Volume, by material and method

C5H7N3S (P21/c): calculated: r²SCAN+rVV10 9.68 Å³/atom | expt.: 10.14 Å³/atom (153 K, diffraction)
Dy5C2Br9 (P21/c): calculated: r²SCAN+rVV10 27.88 Å³/atom | expt.: 28.27 Å³/atom (293 K, diffraction)
C12H16F6N2O4V2 (P-1): calculated: r²SCAN+rVV10 9.16 Å³/atom | expt.: 9.29 Å³/atom (93 K, diffraction)
NaEr(SO4)2 (P21/m): calculated: r²SCAN0 12.34 Å³/atom; r²SCAN 12.49 Å³/atom | expt.: 12.70 Å³/atom (diffraction)